Calculated properties

GGA-PBEsol gives ZnReHf2 (space group Fm-3m, #225) a bulk modulus of 173 GPa.
r²SCAN predicts that NbRbTeO6 (space group Ima2, #46) has a bulk modulus of 115 GPa.
r2SCAN+rVV10 predicts that hcp Au has a bulk modulus of 166 GPa. Experimentally, Au (Fm-3m) has a bulk modulus of 165 GPa (typical value).
r2SCAN+rVV10 predicts that Mg2Sr3Li4Sb2S4 (space group P-3m1, #164) has a bulk modulus of 43 GPa.
r²SCAN predicts that BaCN2 (space group I4/mcm, #140) has a bulk modulus of 63 GPa. Experimentally, BaCN2 (I4/mcm) has a bulk modulus of 69 GPa (tetragonal, powder, 300 K, high-pressure synchrotron X-ray diffraction in diamond anvil cell).
r2SCAN+rVV10 predicts that Sn3Ba5O (space group I4/mcm, #140) has a bulk modulus of 24 GPa.
r²SCAN gives Sr4Ba2C9 (space group C2/m, #12) a bulk modulus of 59 GPa.
r²SCAN predicts that WZn3N4 (space group Pmn21, #31) has a bulk modulus of 162 GPa.
r2SCAN+rVV10 gives Be2ReO2HN2 (space group Pmn21, #31) a bulk modulus of 202 GPa.
r²SCAN predicts that GaSrLiO3 (space group Cc, #9) has a bulk modulus of 64 GPa.
r²SCAN gives Sr2YTaO6 (space group P21/c) a bulk modulus of 150 GPa.
r2SCAN+U gives LTT NiNd2O4 a bulk modulus of 147 GPa.